First-principles data

Crystal, Space group, System, Functional, Remark, Result, measured
AsLiSn, "R3̄m, #166", -, r2SCAN+rVV10, -, volume 21.9 A^3/atom, -
U2Co3Si, P63/mmc, (11-20) surface, r2SCAN, -, surface formation energy 2.38 J/m2, -
RbAuS2, P4/mbm, -, the Bethe-Salpeter equation (on r2SCAN's bands), -, BSE binding energy of the lowest singlet exciton 0.753 eV; singlet–triplet energy gap ΔEST 213.1 meV; polarization-maximized oscillator strength of the lowest bright excitonic transition 8.0 per nm³; total oscillator strength density of the lowest-lying bright exciton 2.66 per nm³; offset above S1 of the lowest singlet exciton that is not optically dark 511 meV; splitting between the lowest singlet and the lowest bright exciton 605 meV, -
TlY5Te5, C2/m, -, Boltzmann equation in r2SCAN, "without scattering by electrons; metallic, and in good metals electrons carry most of the heat; the lattice part leaves out scattering by electrons, so may be too high", max/min LTC anisotropy at 300 K (DFT-r2SCAN + BTE) 2.08; smallest eigenvalue of the κL tensor at 300 K (r2SCAN-BTE) 3.94 W/m·K; direction-averaged lattice contribution to the thermal conductivity at 300 K from Boltzmann transport theory at the r2SCAN level 5.52 W/m·K, -
wurtzite GaN, P63mc, -, an optimally tuned hybrid with spin-orbit coupling, -, calculated VBM–CBM gap 3.54 eV, band gap = 3.34 eV
AlGeP, P3m1, -, G0W0 with spin-orbit coupling, -, calculated VBM–CBM gap 1.41 eV, -
C₅ScTa₄, "R3̄m, #166", -, r2SCAN, -, magnetic moment 0.00 Bohr magnetons per atom, -
ISbSe, "Pnma, #62", -, "r2SCAN+D3, from the elastic constants", -, longitudinal elastic wave velocity of the polycrystalline aggregate 2.43 km/s; shear-wave speed in the polycrystal 1.35 km/s; ΘD (elastic) 137 K, -
Be₃CoMo₂, "P6₃/mmc, #194", -, r2SCAN, -, density 7.16 g/cm^3; E_compound − E_competing phases -7 meV atom⁻¹; energy of cohesion 4.82 eV per atom; density of states at the Fermi energy 0.31 per eV per atom, -
Cl₇Na₃Sr₂, "Cm, #8", spin polarization neglected, r2SCAN+rVV10, -, enthalpy of formation -2.52 eV per atom, -
M'-O₄TaY, "P2/c, #13", -, Boltzmann equation in the hybrid HSE06, -, "relative coherence contribution to the lattice thermal conductivity at 300 K (BTE, HSE06) 6.00 %; κL,max/κL,min at 300 K (HSE06, BTE) 1.82; HSE06 Boltzmann-transport lattice thermal conductivity κl along the poorest-conducting direction at 300 K 3.88 W/m·K; mean relative phonon linewidth at 300 K (BTE, HSE06) 2.00 %; directionally averaged HSE06 κL at 300 K 5.73 W/m·K", -
Ca₃MoO₆, "P2₁/c, #14", -, "r2SCAN with independent particles and G0W0's gap, at long wavelengths", -, independent-particle birefringence Δn in the long-wavelength limit 0.033; index of refraction n(λ → ∞) at the independent-particle level 2.08, -
ordered CuGaTe₁.₅S₀.₅, "C2, #5", -, r2SCAN+rVV10, -, magnetic moment 0.00 Bohr magnetons per atom, -
N₃ScY₂, "C2/m, #12", temperature: 300, r2SCAN, -, lattice thermal conductivity κL in the c direction at 300 K from the phonon BTE with the r2SCAN functional 9.14 W/m·K, -
Mo, -, -, "r2SCAN, for the best-conducting or the mean polarisation", above a zero of ε1 at 1.49 eV that is too damped to count, energy of the lowest-lying plasmon mode for the most conducting or the mean polarization 11.18 eV, -
AlNi₄Si₃Y₂, "P4̄m2, #115", -, PBEsol, -, bulk modulus K 146 GPa, -
rhombohedral Al₄C₃, -, -, r2SCAN+rVV10, -, enthalpy of formation -0.23 eV per atom, "formation enthalpy = -0.3069 eV/atom (298 K, solution calorimetry in hydrochloric acid)"
LiPbI3, Cmc21, -, HSE06+D3, -, calculated VBM–CBM gap 3.37 eV, -
BaOTeZn, "P6₃mc, #186", -, r2SCAN, -, density 5.55 g/cm^3; E_compound − E_competing phases 36 meV atom⁻¹; energy of cohesion 4.00 eV per atom, -
ordered HgGe₀.₅Si₀.₅P₂, "I4̄, #82", -, an optimally tuned hybrid (PBE-based), -, tuned short-range Hartree–Fock exchange fraction 19.3 %; WF spread Ω for the orbital used to tune the hybrid 3.44 Å², -
GdZn₂, "Fd3̄m, #227", -, r2SCAN, -, volume 19.1 A^3/atom, -
N₈Ti₇Zr, "Fm3̄m, #225", -, r2SCAN with the coupling to phonons, -, "γ (r2SCAN, with SOC correction if any) 28.05 mJ/(mol K²)", -
zinc-blende MgSe, F-43m, -, HSE06, -, "largest principal value of the lattice thermal conductivity tensor at 300 K (HSE06, phonon BTE) 25.57 W/m·K; ΔκL/κL from natural to isotopically pure composition (HSE06, 300 K) 10.0 %", -
CdIn₂Sc, "P4/mmm, #123", -, r2SCAN, -, volume 22.0 A^3/atom, -